In experiments on LiNbO3 (R-3c) at ambient pressure, the volume is 10.29 Å³/atom (diffraction). Within PET-OMat-S (machine-learned potential), paraelectric LiNbO$_3$ (at 6 GPa) is found to have a V/N of 10.6 Å3/atom.
Within r2SCAN, Ni$_6$CuAl (P4/mmm, No. 123) is found to have a density of states within about 0.2 eV of the Fermi energy of 0.765 states/eV per atom, a spin polarisation in the vicinity of the Fermi level of -52.51 % and a largest on-site spin moment of 0.570 μ_B.
Cd$_5$ZnO$_6$ (P$\bar{6}$m2, No. 187) was studied in CHGNet 0.3.0 (machine-learned potential), where its V/N equals 15.4 Å3/atom.
CdHg$_2$Se$_3$ (Imm2, No. 44) was studied in Stillinger-Weber (force field), where its V/N equals 28.0 Å3/atom.
Within SevenNet-l3i5 (machine-learned potential), La2Au4CdGe (R-3m) (remark: doubtful: it relaxed to a cell whose proportions differ from the given one's by over 8%) is found to have a V/N of 23.6 Å3/atom.
Within LDA, BiAlO2Te (I4mm) is found to have a density of states within about 0.2 eV of the Fermi energy of 0.090 states/eV per atom.
ordered MoSe$_{1.25}$S$_{0.75}$ (Cm, No. 8) (-0.5% axial strain in the [010] direction) was studied in GFN1-xTB (tight binding), where its harmonic mean of the directional hole effective masses equals 1.280 m_0, its ΔE vs. the undeformed cell equals 0.184 meV/atom and its axial stress under uniaxial loading (tensile positive) equals -0.623 GPa.
NaHTeO$_4$ (P2$_1$/c, No. 14) was studied in MACE-MPA-0+D3(BJ) (machine-learned potential), where its Hill shear modulus equals 11.44 GPa, its E$_{VRH}$ equals 27.71 GPa, its ν (Hill average) equals 0.212, its speed of sound (longitudinal, polycrystalline) equals 2.903 km/s, its shear sound speed (polycrystalline) equals 1.756 km/s and its θ$_D$ from elastic constants equals 241.0 K.
Experiment gives unstrained Fe (Im-3m) a volume of 11.78 Å³/atom (diffraction). Within optB88-vdW, hcp Fe (P6$_3$/mmc, No. 194) ((0001) plane strained biaxially by +1.5%) is found to have a V/N of 10.4 Å3/atom.
baddeleyite-type TiO$_2$ was studied in revPBE (remark: doubtful: it includes the strain energy of another functional's geometry), where its ΔE relative to P42/nmc equals -71.25 meV/atom.
RuNiAl$_2$ (P4/mmm, No. 123) was studied in SevenNet-l3i5 (machine-learned potential), where its single-crystal elastic constant C44 equals 32.23 GPa, its ν (Hill average) equals 0.389, its speed of sound (longitudinal, polycrystalline) equals 5.795 km/s, its shear sound speed (polycrystalline) equals 2.466 km/s and its θ$_D$ from elastic constants equals 352.4 K.
As measured, GeS2 (amorphous) has an optical gap of 3.15 eV. Within PBE, tetragonal GeS2 (I-42d) (remark: doubtful: it relaxed to a cell whose proportions differ from the given one's by over 8%) is found to have a computed energy band gap of 2.52 eV.
Be$_2$ZnF$_6$ (C222, No. 21) ((001) plane strained biaxially by +2.4%) was studied in TPSS, where its computed energy band gap equals 6.56 eV.
ordered Cd$_{0.25}$Zn$_{0.75}$Se$_{0.25}$Te$_{0.75}$ (P3m1, No. 156) (at 1.5 GPa) was studied in MACE-MPA-0 (machine-learned potential) (remark: without LO-TO splitting), where its highest-frequency Γ mode without LO–TO splitting equals 191 1/cm.
Within PBEsol, C11b Hf$_2$Cu (remark: without LO-TO splitting) is found to have a highest-frequency Γ mode without LO–TO splitting of 162 1/cm.
Within MACE-MPA-0 (machine-learned potential), rock-salt YSe (+2.4% (001) biaxial strain, out-of-plane dimension fixed) is found to have a wavenumber of the lowest-lying optical phonon at the Brillouin zone centre (negative if imaginary) of 145.0 1/cm.
Within r2SCAN+rVV10, ordered Ba$_{0.5}$Ca$_{0.5}$Si$_2$ (P$\bar{3}$m1, No. 164) is found to have a formation energy of -0.43 eV atom⁻¹.
Within PBE, WVO4 (P2/m) (+1.5% uniaxial strain along [001], other dimensions held) is found to have a magnetization M of 0.00 μ_B/atom.
V$_2$TaTiC$_4$ (P2/c, No. 13) was studied in r2SCAN, where its density of states within about 0.4 eV of the Fermi energy equals 0.407 states/eV per atom.
Na$_3$In (I4/mmm, No. 139) was studied in r2SCAN, where its density of states within about 0.2 eV of the Fermi energy equals 0.516 states/eV per atom and its average electron speed at the Fermi level equals 6.040 10⁵ m/s.
B2 HfRu ((110) plane strained biaxially by -1%) was studied in PBEsol, where its calculated density equals 14.20 g/cm³, its average nearest-neighbour interatomic distance equals 2.752 Å, its minimum distance from Ru to its nearest neighbors equals 2.752 Å, its longest Ru bond length in the first coordination shell equals 2.786 Å and its ε$_⊥$ (normal to the (110) plane) equals 0.862 %.
Within PBEsol, Ti2AlS4 (Fd-3m) (at 9 GPa) is found to have a density of states within about 0.4 eV of the Fermi energy of 0.626 states/eV per atom.
Within PBEsol, V$_2$MnCo (P4/mmm, No. 123) is found to have a formation energy of -0.19 eV atom⁻¹.
In the lab, TiSe2 (P-3c1) shows a band gap of 0.11 eV (film, 2 layers, 10 K, ARPES). TiSe$_2$ (Pca2$_1$, No. 29) (at 2 GPa) was studied in PBEsol (remark: doubtful: the gap is so narrow that the bands may be crossed or inverted), where its computed minimum direct energy gap equals 0.234 eV.